At the r2SCAN+rVV10 level, Al2 Bi3 Cs3 (space group P2_1/m) shows a mean atoms-in-molecules (AIM) charge on Cs of 0.69 e, a mean atoms-in-molecules (AIM) charge on Al of 1.36 e and a mean atoms-in-molecules (AIM) charge on Bi of -1.60 e.
At the DFT (r2SCAN) level, TiRuSi (space group Pnma) shows a shortest Ru–Si distance of 2.38 angstrom and a shortest Ti–Si distance of 2.70 angstrom.
According to DFT (r2SCAN), Hf1 Ir1 Ti4 (space group C2/m) has a net spin moment of 0.0 μB per atom.
According to r2SCAN+rVV10, Ca1 La1 Se2 (space group I4_1/amd) has a bare Drude plasma energy of 3.77 eV, a lowest bare plasma energy over all polarisations of 3.19 eV, an energy of the lowest plasmon mode of 1.60 eV, a transparency window width above the plasmon energy of 0.03 eV, a solar absorptance α_s (opaque) of 61 % and a daylight transmittance of a 10 nm film of 79 %.
At the DFT (r2SCAN) level, Mg2RhIn (space group I-4m2) shows a mean atoms-in-molecules (AIM) charge on Mg of 1.54 e, a mean atoms-in-molecules (AIM) charge on Rh of -2.13 e and a mean atoms-in-molecules (AIM) charge on In of -0.94 e.
According to DFT (r2SCAN), Ir1 Mg2 Rh1 (space group Cm) has a real dielectric function ε_1(633 nm) of 4.6 and an Im(ε) at 633 nm of 27.
According to DFT (r2SCAN), Zr4BiAs2P (space group P-6m2) has an incompressibility of 119 GPa.
According to r2SCAN with spin–orbit coupling, KHC4O4F2 (space group Pbcm) has a spin-orbit-induced spin splitting in the valence band of 0.00 meV, a coefficient α of the SOC-induced valence-band spin splitting of 0.00 eV Å, a CB spin splitting of 0.00 meV and a spin-splitting coefficient α for conduction electrons of 0.00 eV Å.
At the DFT (r2SCAN) level, Fe4 Ta5 V1 (space group P4/mmm) shows a V spin moment magnitude (with SOC) of 1.04 μB and a total spin mag. moment incl. SO coupling of 2.62 μB per formula unit.
According to hybrid DFT (HSE06), Ga1 La1 Te2 (space group R-3m) has a calculated E_g (direct) of 1.80 eV, a calculated E_gap with SO coupling of 0.65 eV and a calculated spin-orbit-corrected direct band-gap energy of 1.68 eV.
According to DFT (r2SCAN), In3 Ir2 Sr3 (space group Cmcm) has an imaginary part of the interband dielectric function at 0.5 eV of 61, an imaginary part of the interband dielectric function at 0.75 eV of 45, an imaginary part of the interband dielectric function at 1 eV of 34, an imaginary part of the interband dielectric function at 1.25 eV of 19, an imaginary part of the interband dielectric function at 1.5 eV of 14 and an imaginary part of the interband dielectric function at 2 eV of 14.
At the DFT (r2SCAN) level, Ir5PtAl6 (space group Cmmm) shows an absorption cross section per particle volume (C_abs/V) for a small sphere immersed in water, 400 to 700 nm of 19 μm²/μm³ and an absorption cross section per particle volume (C_abs/V) for a small sphere immersed in water, 700 to 1350 nm of 6.4 μm²/μm³.
According to DFT (r2SCAN), C2 Ge1 Si1 Ti4 (space group P-6m2) has a resistivity × MFP, worst axis of 20.8 ×10⁻¹⁶ Ω m².
According to r2SCAN+rVV10, Bi1 Er1 K2 Se4 (space group P2/m) has a K 3p PDOS per atom integrated over occupied states of 6.0, a centre of gravity of the occupied K 3p states with respect to the top of the valence band of -13.29 eV, an Er 5d PDOS per atom integrated over occupied states of 1.8, a Bi 6s PDOS per atom integrated over occupied states of 2.0, a centre of gravity of the occupied Bi 6s states with respect to the top of the valence band of -9.73 eV and a Bi 6p PDOS per atom integrated over occupied states of 2.2.
At the DFT (r2SCAN) level, Ga1 La1 Pd1 Pt1 (space group P-6m2) shows an imaginary part of the interband dielectric function at 0.5 eV of 92, an imaginary part of the interband dielectric function at 0.75 eV of 45, an imaginary part of the interband dielectric function at 1 eV of 35, an imaginary part of the interband dielectric function at 1.25 eV of 20, an imaginary part of the interband dielectric function at 1.5 eV of 11 and an imaginary part of the interband dielectric function at 2 eV of 7.7.
According to r2SCAN+rVV10, Cl8 Cu3 Pd1 (space group C2/m) has an energy separation to the next valence band of the same spin of 0.03 eV.
According to DFT (r2SCAN), Ga1 In2 Mg5 (space group I4/mmm) has a bare Drude plasma energy of 7.53 eV, a lowest bare plasma energy over all polarisations of 6.85 eV, an energy of the lowest plasmon mode of 11.79 eV, a Q_LSP (−ε′/ε″) at 633 nm of 1.5, a solar absorptance α_s (opaque) of 16 % and a daylight transmittance of a 10 nm film of 15 %.
At the DFT (r2SCAN) level, Sc4Pt3In (space group P4/mmm) shows an incompressibility of 126 GPa.
At the DFT (r2SCAN) level, Au1 Ba2 Ga4 Zn3 (space group P-4m2) shows a partial DOS of Ba 5d states at E_F per eV and Ba atom of 0.67, a partial DOS of Au 5d states at E_F per eV and Au atom of 0.13, a partial DOS of Zn 3d states at E_F per eV and Zn atom of 0.014, a partial DOS of Ga 4s states at E_F per eV and Ga atom of 0.052 and a partial DOS of Ga 4p states at E_F per eV and Ga atom of 0.61.
At the r2SCAN+rVV10 level, C6H12O6 (space group P-1) shows a V/N of 8 Å3/atom. As measured, C6H12O6 (P-1) has a volume of 7.89 Å³/atom (180 K, diffraction).
According to DFT (r2SCAN), As4 Cs1 F13 (space group I-4) has a shortest As–F distance of 1.74 angstrom and a shortest Cs–F distance of 3.01 angstrom.
At the hybrid DFT (HSE06) level, Ba1 Co3 O6 (space group C2/m) shows a calculated E_g (direct) of 2.76 eV.
At the DFT (r2SCAN) level, K1 O5 Sn1 V1 (space group C2/c) shows a hole effective mass along the c axis of 2.5 m₀, a hole effective mass perpendicular to the bc plane of 17 m₀ and a m*_h,b of 21 m₀.
At the DFT (r2SCAN) level, Pd1 Sc2 Zn6 (space group C2/m) shows a formation energy from the elements of -0.4 eV per atom.
At the r2SCAN+U level, Ge1 Mn1 O12 S3 (space group R3c) shows a maximum spin moment within an atomic sphere of 4.27 μB, a mean spin-splitting energy over the uppermost 1 eV of the occupied bands of 0.003 eV, an avg. spin splitting (CBM to CBM + 1 eV) of 0.00 eV and a min E(other magnetic orders) − min E(altermagnetic orders) of 0.4 meV per magnetic atom.
According to r2SCAN+rVV10, Ba1 Ga1 S4 Sb1 (space group P2_1/m) has an incompressibility of 20 GPa.
At the DFT (r2SCAN) level, SrCaGa3 (space group Cmcm) shows a mean atoms-in-molecules (AIM) charge on Sr of 1.37 e, a mean atoms-in-molecules (AIM) charge on Ca of 1.37 e and a mean atoms-in-molecules (AIM) charge on Ga of -0.91 e.
According to r2SCAN+rVV10, Br2 Cl4 Ti1 Tl2 (space group C2/m) has an electric field gradient V_zz at Br of 13.7 ×10²¹ V/m², a bromine electric field gradient (EFG) asymmetry parameter of 0.00, an abs(C_Q) for Br of 103 MHz, a position of the highest-frequency peak in the bromine NQR spectrum of 51.3 MHz, an electric field gradient V_zz at Cl of 6.02 ×10²¹ V/m² and a chlorine electric field gradient (EFG) asymmetry parameter of 0.23.
At the DFT (r2SCAN) level, Al1 Rh1 Yb1 (space group Pnma) shows an electric field gradient V_zz at Rh of -5.67 ×10²¹ V/m², a rhodium electric field gradient (EFG) asymmetry parameter of 0.81, an electric field gradient V_zz at Al of -1.10 ×10²¹ V/m², an aluminum electric field gradient (EFG) asymmetry parameter of 0.19, an abs(C_Q) for Al of 3.89 MHz and a position of the highest-frequency peak in the aluminum NQR spectrum of 1.16 MHz.
At the DFT (r2SCAN) level, Mg3 N4 Sn1 Sr1 (space group I4_1/a) shows a ΔE(VB1–VB2) of 0.00 eV.
According to r2SCAN+rVV10, Ca2 Cl9 Cs3 Cu1 (space group C2/m) has a magnetization of 0.027 T.
According to r2SCAN+rVV10, Al2 Cl8 Pd1 (space group P2_1/c) has an energy above hull (E_hull) of 48 meV/atom, an energy of cohesion of 3.54 eV per atom and a ρ of 2.51 g cm⁻³. In the lab, it shows a density of 2.35 g/cm³ (directly measured density).